Si7C (P-43m, #215) (on the lattice of Ge7C) was studied in PBEsol, where its average distance from each atom to its closest neighbor equals 2.228 angstrom and its mean first-shell distance at the Si site equals 2.346 angstrom. AuBe5-type HfNi5 (+3% uniaxial strain along [110]) was studied in PBE, where its volume per atom equals 12.6 Å^3/atom. Within PBE+D3(BJ), ordered WS0.75Se1.25 (Cm, #8) (+3% uniaxial strain along [010], other dimensions held) is found to have a total energy per atom referenced to zero strain of 10.42 meV per atom and a uniaxial stress (+ tensile, − compressive) of 5.852 GPa. Within r²SCAN, HCrO2 (I4/m) is found to have a maximum local spin moment of 2.902 μ_B and an E − E(Cmcm) of 52.08 meV per atom. Within PW91, B1 ZrC (+0.8% biaxial strain in the (110) plane) is found to have an electronic density of states near the Fermi level (within about 0.2 eV) of 0.155 states/eV per atom and an average electron speed at the Fermi level of 5.517 10⁵ m/s. cubic SrF2 was studied in PBE, where its static relative permittivity equals 7.6. In the lab, it shows a static permittivity of 6.45 (single crystal, 300 K, at 8.5 GHz). Within PET-MAD-S 1.6 (machine-learned potential), Zr4Ta3N7 (C2/m, #12) is found to have a Voigt–Reuss–Hill shear modulus of 110.1 GPa, a Hill-averaged Young's modulus of 284.9 GPa, a Voigt-Reuss-Hill Poisson ratio ν_VRH of 0.293, a longitudinal wave velocity of the polycrystalline aggregate of 6.026 km/s, a transverse sound velocity vt of the polycrystalline aggregate of 3.258 km/s and a Debye temperature ΘD from the average sound velocity of 479.6 K. Within PBEsol, ordered Ga0.5Al0.5N (C2/m, #12) is found to have a static relative permittivity of 30.1. Within PBE, face-centered cubic Au is found to have an elastic modulus C44 of 30.55 GPa, a Voigt-Reuss-Hill Poisson ratio ν_VRH of 0.432, a longitudinal wave velocity of the polycrystalline aggregate of 3.091 km/s, a transverse sound velocity vt of the polycrystalline aggregate of 1.070 km/s and a Debye temperature ΘD from the average sound velocity of 138.6 K. Experimentally, it has a C44 of 43.6 GPa (single crystal, 298 K), a Poisson's ratio of 0.41 (polycrystalline average), a longitudinal speed of sound of 3240 m/s (293 K, hard-drawn), a transverse speed of sound of 1.2 km/s (approximate) and a Debye temperature of 175 K (Bloch-Grüneisen fit to resistivity). Within LDA, ordered Cs0.5K0.5F (P4/mmm, #123) is found to have a theoretical smallest valence-to-conduction band gap at the same k-point of 5.090 eV. Within PET-OMat-S (machine-learned potential), Fe2Co2Pd3 (I4mm) is found to have a Voigt–Reuss–Hill shear modulus of 61.66 GPa, a Hill-averaged Young's modulus of 164.0 GPa, an elastic modulus C11 of 240.0 GPa, an elastic modulus C12 of 87.39 GPa, an elastic modulus C13 of 144.5 GPa and an elastic modulus C33 of 216.4 GPa. BaLaAlO4 (I4mm, #107) was studied in PBEsol, where its static relative permittivity equals 27.3. fcc Pt was studied in WC, where its electronic density of states near the Fermi level (within about 0.2 eV) equals 1.833 states/eV per atom, its average electron speed at the Fermi level equals 4.217 10⁵ m/s, its Voigt–Reuss–Hill shear modulus equals 66.74 GPa, its Hill-averaged Young's modulus equals 185.3 GPa, its elastic modulus C11 equals 343.1 GPa and its elastic modulus C12 equals 244.3 GPa. As measured, Pt (Fm-3m) has a shear modulus of 64 GPa (approximate, depends on sample preparation), a Young's modulus of 170 GPa (polycrystal, wire), a C11 of 358 GPa (fcc) and a C12 of 251 GPa (cubic, single crystal, 298 K). Within SevenNet-0 (machine-learned potential), TiMo (Pm-3m) is found to have a volume per atom of 15.8 Å^3/atom. Within SevenNet-l3i5 (machine-learned potential), ordered Sn0.5Ge0.5Se0.5Te0.5 (Amm2, #38) (-2.25% biaxial strain in the (001) plane) is found to have a total energy per atom referenced to zero strain of 10.84 meV per atom and a mean in-plane stress (negative in compression) of -2.774 GPa. Within PBE, CsLiS (P63/mmc, #194) is found to have a volume per atom of 28.3 Å^3/atom. W2Mo5N7 (P-6m2, #187) was studied in r²SCAN, where its lattice parameter along the a axis equals 2.865 angstrom, its c-axis length equals 20.03 angstrom, its density equals 11.03 g/cc and its average distance from each atom to its closest neighbor equals 2.173 angstrom. Within PBE+D3(BJ), sinoite (Si2N2O) (+3% biaxial strain in the (001) plane, other dimensions held) is found to have a total energy per atom referenced to zero strain of 17.70 meV per atom and a mean in-plane stress (negative in compression) of 8.181 GPa. Within LDA, Nb2TiVS8 (Cm, #8) is found to have a theoretical band-gap energy of 0.00 eV. ordered Sn0.1Si0.9 (I-4, #82) was studied in PBE, where its hole effective mass (harmonic mean over directions) equals 0.209 m_0, its Voigt–Reuss–Hill shear modulus equals 56.45 GPa, its Hill-averaged Young's modulus equals 137.5 GPa, its elastic modulus C11 equals 147.0 GPa and its elastic modulus C12 equals 43.46 GPa. Within PBEsol, Mg2CrMoO8 (Amm2, #38) (remark: doubtful) is found to have a conduction-band effective mass of 3.06 m_0. MgIn2Te4 (I-4, #82) was studied in SevenNet-l3i5+D3(BJ) (machine-learned potential), where its volume per atom equals 34.4 Å^3/atom. ferroelectric LiNbO3 (R3c) (+2.4% uniaxial strain along [11-20]) was studied in SevenNet-0 (machine-learned potential), where its total energy per atom referenced to zero strain equals 2.325 meV per atom and its uniaxial stress (+ tensile, − compressive) equals 2.782 GPa. Within GFN1-xTB (tight binding), ordered In0.2Ga0.8As (Imm2, #44) (+1% biaxial strain in the (001) plane) is found to have a total energy per atom referenced to zero strain of 1.178 meV per atom and a mean in-plane stress (negative in compression) of 0.772 GPa. Within PW91, PdNi3 (Cmmm, #65) (+1% uniaxial strain along [001], other dimensions held) is found to have an electronic density of states near the Fermi level (within about 0.2 eV) of 1.667 states/eV per atom, a spin polarization near EF of -79.85 % and a maximum local spin moment of 0.772 μ_B. Within PBE+D3(BJ), ordered MoSe1.25Te0.75 (P3m1, #156) (+2.4% biaxial strain in the (0001) plane) is found to have a total energy per atom referenced to zero strain of 13.65 meV per atom and a mean in-plane stress (negative in compression) of 4.305 GPa. CaMgSn2 (P4/mmm, #123) was studied in PET-OMat-S (machine-learned potential), where its elastic modulus C44 equals 17.49 GPa, its Voigt-Reuss-Hill Poisson ratio ν_VRH equals 0.293, its longitudinal wave velocity of the polycrystalline aggregate equals 3.604 km/s, its transverse sound velocity vt of the polycrystalline aggregate equals 1.952 km/s and its Debye temperature ΘD from the average sound velocity equals 219.2 K. ZrO2 (Pca21, #29) was studied in PBEsol, where its volume per atom equals 11.2 Å^3/atom. When it is measured, the volume is 11.28 Å³/atom (diffraction). Within AM05, ordered FeSe0.25Te0.75 (P-6m2, #187) is found to have an electronic density of states near the Fermi level (within about 0.2 eV) of 0.972 states/eV per atom, a spin polarization near EF of -26.74 % and a maximum local spin moment of 1.921 μ_B. Fe3Ni3O8 (Imm2, #44) was studied in MACE-MPA-0 (machine-learned potential), where its volume per atom equals 11.0 Å^3/atom. Within MACE-MPA-0 (machine-learned potential), Ti2NbVN4 (R3m) is found to have a minimum optical phonon frequency ω_min at the Γ point (imaginary modes negative) of 105.2 cm-1. Within PBEsol, SrAl2ZrO6 (I-42m, #121) (on the lattice of BaAl2ZrO6) is found to have a hole effective mass (harmonic mean over directions) of 1.012 m_0.